Calculated properties

We ran PBE on Se in C2/m and found that its average vF is 5.563 10⁵ m/s.
When L12 FePd3 in #221 is calculated with PBEsol, the average vF is 2.875 10⁵ m/s, the near-EF spin polarization is -48.01 % and the largest local spin magnetic moment μ_spin is 3.249 μB. When it is measured, the ordered moment is 2.73 μB (ordered AuCu3 type, for Fe).
When CoCuAl2 in #123 (at 8 GPa) is calculated with PBE (remark: doubtful), the average vF is 5.606 10⁵ m/s.
When NbAg in #65 (on the lattice of MoAg) is calculated with LDA (remark: doubtful), the average vF is 5.861 10⁵ m/s.